1. In3Al3As2PBi3 (Cm): PET-OMat-S+D3(BJ) (machine-learned potential) B0 49 GPa
2. CdHfAs2O8 (100) surface (I-4m2, no. 119), slab thickness = 10.3 Å: MACE-MPA-0 (machine-learned potential) surface energy per unit area 0.35 J/m²
3. rock-salt ZrN (Fm-3m, no. 225): PW91 electronic DOS in a window of about ±0.4 eV centered on the Fermi energy 0.324 states/eV per atom
4. Ge3Si (P3m1), neutral Si-on-Ge antisite (site 3 of 6), 32-atom cell: GFN1-xTB (tight binding) calculated max. energy gap near EF 0.232 eV, calculated E_gap (HOMO-LUMO) 0.232 eV
5. spinel MgCo2O4: HSE06 calculated band-gap energy 4.08 eV
6. Al2GaAs3 (11-20) surface (P3m1, no. 156), slab thickness = 6.0 Å: PBEsol calculated Eg^dir 0.442 eV
7. In3AlN4 (Cm, no. 8): HSE06@PBE calculated band-gap energy 1.24 eV
8. TiSnS3Se (P3m1, no. 156), Ta on the Ti site, 1/4 substitution: PBE (remark: doubtful) total magnetization of the cell 0.020 μ_B, highest spin magnetic moment among all atomic sites 0.004 μ_B
9. β-Si3N4 (P63/m, no. 176): PBE0@PBE calculated Eg^dir 6.666 eV; vs measured: Si3N4 (Fd-3m): band gap 4.85 eV (powder, soft X-ray emission and absorption)
10. WS2 (P63/mmc, no. 194), neutral Li interstitial, supercell of 24 atoms: PBE+D3(BJ) maximum host-atom displacement Δr_max 0.941 Å
11. CoIr2 (001) surface (C2/c, no. 15), slab thickness = 6.5 Å: PBEsol surface energy per unit area 2.52 J/m²
12. alpha-RbC2N3: PET-MAD-S 1.6 (machine-learned potential) E_f -0.19 eV/atom
13. B4N2AsP (P1, no. 1): r²SCAN+D3(BJ) E_f -0.29 eV/atom
14. ZnCd3TeSe3 (R3m, no. 160): r²SCAN+D3(BJ) hole conductivity effective mass (directional harmonic mean) 0.247 m_0, ZnCd3Te4–ZnCd3Se4 mixing energy (P-43m endmembers as reference) 12.85 meV atom⁻¹
15. La2CoNi7Zn2 (P-6m2, no. 187): PBEsol electronic DOS in a window of about ±0.4 eV centered on the Fermi energy 0.884 states/eV per atom, spin polarisation near the Fermi level -30.44 %, highest spin magnetic moment among all atomic sites 1.141 μ_B, LaNi4Zn–LaCo4Zn mixing energy (P-6m2 endmembers as reference) 13.34 meV atom⁻¹
16. PdNiGe (Pmn21, no. 31): PET-OMat-S (machine-learned potential) B0 125 GPa
17. InGaAl2N4 (P-42m, no. 111), neutral Ga antisite on the In site, supercell of 32 atoms: HSE06@PBE calculated max. energy gap near EF 3.373 eV, calculated E_gap (HOMO-LUMO) 3.373 eV
18. Co2NiAl3 (P-3m1), neutral Ni vacancy, 36-atom cell: PBE mean outward displacement of first-shell atoms from the defect site -0.099 Å, maximum host-atom displacement Δr_max 0.099 Å
19. Ni3Sn (0001) surface (P63/mmc, no. 194), slab thickness = 4.2 Å: LDA E_vac − EF 4.95 eV
20. NbVN2 (P3m1, no. 156): PET-MAD-S 1.6 (machine-learned potential) E_f -1.00 eV/atom
21. LiBiCl4 (C2/m, no. 12), atomically thin sheet, layer count 1: PBE+D3(BJ) EA 4.53 eV
22. perovskite MgGeO3: LDA mean atomic volume 9.2 A^3/atom; vs measured: MgGeO3 (C2/c): volume 10.88 Å³/atom (293 K, diffraction)
23. InAlN2 (11-20) surface (P3m1, no. 156), slab thickness = 8.3 Å: HSE06 calculated band-gap energy 2.01 eV; vs measured: Al0.5In0.5N (alloy, wurtzite, P63mc): optical gap 2.56 eV (film, sputtered on sapphire, degenerate n-type 10^20-10^21 cm-3, Burstein-Moss shifted)
24. InTaS2Se2 (Pm, no. 6), atomically thin sheet, layer count 1: PBE+D3(BJ) nearest-neighbor distance averaged over all atoms 2.517 Å, z_max − z_min of the atomic positions 3.097 Å, cell parameter a 3.633 Å, cell parameter along the b axis 6.736 Å